{"compound": "Ca2Sc2AlSe6", "space_group": "C2/m", "method": "PET-MAD-S 1.6 (machine-learned potential)", "modulus of rigidity (Hill average) [GPa]": 35.95, "isotropic Young's modulus in the Voigt–Reuss–Hill (VRH) scheme [GPa]": 87.03, "highest Γ-point phonon frequency of the simulation cell [cm⁻¹]": 306.0, "ΔH_mix relative to Ca₂Sc₃Se₆ (C2/m) and Ca₂Al₃Se₆ (C2/m) [meV per atom]": -0.110, "ν_VRH": 0.210, "longitudinal sound speed in the polycrystalline material [km s⁻¹]": 4.839}
{"compound": "GaN", "experiment": "shear modulus = 121 GPa (wurtzite, single crystal, indentation), Young's modulus = 294 GPa, C11 = 390 GPa (298 K), C12 = 145 GPa (single crystal, 300 K), C13 = 106 GPa (wurtzite, single crystal, bulk), C33 = 387 GPa (wurtzite, 300 K)", "method": "r²SCAN", "modulus of rigidity (Hill average) [GPa]": 114.4, "isotropic Young's modulus in the Voigt–Reuss–Hill (VRH) scheme [GPa]": 287.2, "C11 [GPa]": 362.8, "C12 [GPa]": 131.1, "C13 [GPa]": 90.57, "C33 [GPa]": 409.0}
{"compound": "triclinic Ag₈Cu", "space_group": "P1̄", "method": "PET-MAD-S 1.6 (machine-learned potential)", "modulus of rigidity (Hill average) [GPa]": 31.21, "isotropic Young's modulus in the Voigt–Reuss–Hill (VRH) scheme [GPa]": 83.97, "ν_VRH": 0.345, "longitudinal sound speed in the polycrystalline material [km s⁻¹]": 3.601, "v_t (polycrystal) [km s⁻¹]": 1.752, "Debye temperature (elastic) [K]": 228.8}
{"compound": "rock-salt KH", "method": "LDA", "modulus of rigidity (Hill average) [GPa]": 12.64, "isotropic Young's modulus in the Voigt–Reuss–Hill (VRH) scheme [GPa]": 30.58, "C11 [GPa]": 39.90, "C12 [GPa]": 6.40, "C44 [GPa]": 10.45, "ν_VRH": 0.210}
{"compound": "orthorhombic RhPt₂B", "space_group": "Pmmn", "method": "SevenNet-l3i5 (machine-learned potential)", "modulus of rigidity (Hill average) [GPa]": 40.49, "isotropic Young's modulus in the Voigt–Reuss–Hill (VRH) scheme [GPa]": 113.7, "ν_VRH": 0.404, "longitudinal sound speed in the polycrystalline material [km s⁻¹]": 4.046, "v_t (polycrystal) [km s⁻¹]": 1.624, "Debye temperature (elastic) [K]": 229.3}
{"compound": "monoclinic Y₅SiSe₅", "space_group": "C2/m", "method": "SevenNet-l3i5 (machine-learned potential)", "modulus of rigidity (Hill average) [GPa]": 30.67, "isotropic Young's modulus in the Voigt–Reuss–Hill (VRH) scheme [GPa]": 78.74, "ν_VRH": 0.284, "longitudinal sound speed in the polycrystalline material [km s⁻¹]": 4.539, "v_t (polycrystal) [km s⁻¹]": 2.494, "Debye temperature (elastic) [K]": 277.4}
{"compound": "triclinic ordered Cd₀.₂₅Zn₀.₃₇₅Hg₀.₃₇₅S₀.₇₅Se₀.₂₅", "space_group": "P1", "method": "MACE-MPA-0 (machine-learned potential)", "modulus of rigidity (Hill average) [GPa]": 17.96, "isotropic Young's modulus in the Voigt–Reuss–Hill (VRH) scheme [GPa]": 48.27, "highest Γ-point phonon frequency of the simulation cell [cm⁻¹]": 280.7, "ΔH_mix relative to CdZn₃S₃Se (Cm) and CdHg₃S₃Se (Cm) [meV per atom]": 4.428, "ν_VRH": 0.344, "longitudinal sound speed in the polycrystalline material [km s⁻¹]": 3.639}
{"compound": "orthorhombic Cu₂HgGeTe₂S₂", "space_group": "Pmn2₁", "method": "PET-OMAD-S+D3(BJ) (machine-learned potential)", "modulus of rigidity (Hill average) [GPa]": 20.22, "isotropic Young's modulus in the Voigt–Reuss–Hill (VRH) scheme [GPa]": 55.09, "highest Γ-point phonon frequency of the simulation cell [cm⁻¹]": 344.4, "ΔH_mix relative to Cu₂HgGeS₄ (Pmn21) and Cu₂HgGeTe₄ (Pmn21) [meV per atom]": 25.11, "ν_VRH": 0.362, "longitudinal sound speed in the polycrystalline material [km s⁻¹]": 3.778}
{"compound": "tetragonal Ti₂CoPd", "space_group": "P4/mmm", "method": "EAM (force field)", "modulus of rigidity (Hill average) [GPa]": 36.36, "isotropic Young's modulus in the Voigt–Reuss–Hill (VRH) scheme [GPa]": 100.1, "C11 [GPa]": 176.4, "C12 [GPa]": 92.18, "C13 [GPa]": 135.0, "C33 [GPa]": 156.5}
{"compound": "orthorhombic MgCaO₂", "space_group": "Pmmn", "method": "PET-OMAD-S+D3(BJ) (machine-learned potential)", "modulus of rigidity (Hill average) [GPa]": 99.71, "isotropic Young's modulus in the Voigt–Reuss–Hill (VRH) scheme [GPa]": 241.0, "ν_VRH": 0.208, "longitudinal sound speed in the polycrystalline material [km s⁻¹]": 8.685, "v_t (polycrystal) [km s⁻¹]": 5.272, "Debye temperature (elastic) [K]": 776.3}
{"compound": "Rb2H2Te", "space_group": "C2/c", "method": "PET-OMAD-S (machine-learned potential)", "modulus of rigidity (Hill average) [GPa]": 5.91, "isotropic Young's modulus in the Voigt–Reuss–Hill (VRH) scheme [GPa]": 15.29, "ν_VRH": 0.292, "longitudinal sound speed in the polycrystalline material [km s⁻¹]": 2.444, "v_t (polycrystal) [km s⁻¹]": 1.323, "Debye temperature (elastic) [K]": 142.2}
{"compound": "monoclinic Bi₂In₂Ga₂Se₉", "space_group": "C2/m", "method": "PET-OMat-S+D3(BJ) (machine-learned potential)", "modulus of rigidity (Hill average) [GPa]": 18.59, "isotropic Young's modulus in the Voigt–Reuss–Hill (VRH) scheme [GPa]": 47.93, "highest Γ-point phonon frequency of the simulation cell [cm⁻¹]": 215.3, "ν_VRH": 0.290}